Calculations on Sn2Hg2Mn (Fmmm) with vdW-DF-C09 yield a volume of 22 Å³ per atom. Calculations on Ga3Sb2P5 (R3m) with LDA yield a volume of 21 Å³ per atom. With MACE-MPA-0 (machine-learned potential), we obtain for HgZnSeTe (P3m1) a volume of 30 Å³ per atom. With r²SCAN+rVV10, we obtain for antiperovskite Ca3SnO (Pm-3m) (+2.25% uniaxial strain along [001]) a volume of 23 Å³ per atom. Experiment gives unstrained Ca3SnO (Pm-3m) a volume of 22.59 Å³/atom (diffraction). With LAK, we obtain for Al2CuIr (P4/mmm) (8 GPa) a volume of 13 Å³ per atom. Calculations on NiPdSi2 (P2_1/m) with PET-OMat-S (machine-learned potential) yield a volume of 14 Å³ per atom. With r²SCAN, we obtain for Sn2ZrTiO6 (Pmm2) a volume of 14 Å³ per atom. Calculations on orthorhombic CuSe ((001) plane strained biaxially by +0.8%) with vdW-DF-C09 yield a volume of 20 Å³ per atom. Experiment gives unstrained CuSe (P63/mmc) a volume of 19.31 Å³/atom (diffraction).